Within HSE06, Ba5Se3STe [Imm2] is found to have an enthalpy of mixing ΔH_mix from the Immm end members Ba₅Se₄Te and Ba₅S₄Te of 4.914 meV atom⁻¹.
MnCuGa [P6̄2m, #189] was studied in vdW-DF-cx, where its net magnetic moment μ equals 1.05 μB/atom.
HfTiMo₂N₂ [Pm, #6] was studied in SCAN, where its density of states within about 0.4 eV of the Fermi energy equals 0.433 states/eV per atom.
A neutral Al vacancy (next to 3 Ni and 3 Pt) in Pt₂NiCuAl₆ [P3m1, #156] (supercell size: 30 atoms, reference: pure elements) was studied in HSE06 (remark: doubtful: it includes the strain energy of another functional's geometry), where its formation energy equals 2.87 eV.
The (11-20) surface of ScMoC2 [P63/mmc] (7.8 Å film) was studied in PBEsol, where its vacuum work function equals 3.70 eV.
Within vdW-DF2, NiCuAl₂(1 1 0) [Fm3̄m, #225] (film 4.1 angstroms in thickness) is found to have a vacuum work function of 4.83 eV.
Within HSE06, the (3 1 1) surface of ceria (CeO₂) [Fm3̄m, #225] (film 9.8 angstroms in thickness) is found to have a calculated E_gap of 3.62 eV. Measurements on bulk CeO2 (fluorite, Fm-3m) find a band gap of 3.25 eV (powder, diffuse reflectance).
A Li atom occupying a vanadium lattice site in D022 VAl₃ (1/9 substitution) was studied in r²SCAN, where its a equals 3.762 Å, its lattice parameter c equals 8.243 Å, its ⟨d⟩ from the doped site to its 12 NNs equals 2.775 Å and its lattice volume change on a per-atom basis equals 0.977 %.